DFT results

- trigonal potassium lead tin phosphide (K2PbSnP2) (P3m1): LDA elastic constant C13 17.75 GPa, elastic constant C33 46.28 GPa, elastic constant C44 18.92 GPa, Poisson's ratio (Hill) 0.236, vL (polycrystal) 3.622 km/s, polycrystalline shear wave velocity 2.129 km/s
- tetragonal SrNi2Si2N (I4/mmm): HSE06 calculated E_gap 0.00 eV
- Ag2AlAsS4 (P1): LDA direction-averaged hole mass mh (harmonic mean) 0.962 m0
- tetragonal cesium lithium magnesium sulfide (CsLiMgS2) (I-4m2): HSE06 calculated minimum direct band gap 4.544 eV
- cubic iridium bismuth sulfide (IrBiS) (P213): B1WC calculated minimum direct band gap 1.905 eV
- trigonal Si2CGe (P3m1), +0.8% biaxial strain parallel to (0001): r2SCAN (remark: doubtful) bare c-axis plasma frequency ωp,c 1.771 eV
- cubic barium gold arsenide (Ba2AuAs) (Fm-3m): PET-OMAD-S (machine-learned potential) vL (polycrystal) 2.988 km/s, polycrystalline shear wave velocity 1.676 km/s, Debye temperature from elastic constants 177.8 K
- isokite (CaMgPO4F): HSE06 ΔHf -3.10 eV/atom
- Sr2ZnCd3Sn2Si2 (C2), on the lattice of Sr2ZnCd3Ge2Si2: LDA average DOS within approximately ±0.2 eV of the Fermi level 0.234 states/eV per atom
- rhombohedral GaBP2 (R3m), +1% biaxial strain parallel to (0001): LDA mean atomic volume 15.8 Å³/atom
- Ta2W2Cu (I4/mmm): r2SCAN theoretical density 16.54 g cm⁻³, average nearest-neighbor distance 2.717 Å, unit-cell parameter a 3.205 Å, c 15.51 Å, average of the 8 shortest interatomic distances from the Cu site 2.704 Å
- rhombohedral lithium lead fluoride (LiPbF3) (R3m): PBEsol mean atomic volume 12.1 Å³/atom
- monoclinic Cd7Se2Te5 (C2/m): AM05 calculated E_gap 0.00 eV; vs expt.: Cd7Se2Te5 (alloy, F-43m): band gap 1.39 eV (film, 295 K, band-edge)
- triclinic intermetallic Ti2Ta2Mo (P-1): r2SCAN mean atomic volume 17.1 Å³/atom
- orthorhombic Al2BN2P (Imm2), cell parameters taken from Ga2BN2P: HSE06 calculated minimum direct band gap 2.400 eV
- tetragonal Y2SiS (I41/amd): SCAN+rVV10 calculated E_gap 0.00 eV
- LaRh2Zn2B (P4/mmm): PBEsol electrical resistivity at 300 K 20.2 μΩ-cm
- cubic intermetallic VCu3 (Pm-3m): SevenNet-l3i5 (machine-learned potential) softest optical mode frequency at q = 0 (negative if unstable) 145.1 1/cm
- rhombohedral titanium gallium nitride (Ti2GaN) (R-3m): optB86b-vdW mean atomic volume 12.9 Å³/atom
- trigonal MoVS2Se2 (P3m1), external pressure of 4 GPa: LDA calculated E_gap 0.00 eV
- monoclinic tin lead yttrium iodide (SnPbYI7) (Cm): PET-OMAD-S (machine-learned potential) (remark: without LO-TO splitting) maximum zone-center phonon frequency (no LO-TO splitting) 181 1/cm
- monoclinic Ga5Al3Sb7As (Pm): HSE06 mean atomic volume 28.3 Å³/atom
- trigonal intermetallic Fe2Ga3 (P-3m1): PBEsol ΔHf -0.17 eV/atom
- Ba4SrAu2S7O (Cm), +1.5% biaxial strain in the (100) plane: r2SCAN (remark: without LO-TO splitting) maximum zone-center phonon frequency (no LO-TO splitting) 482 1/cm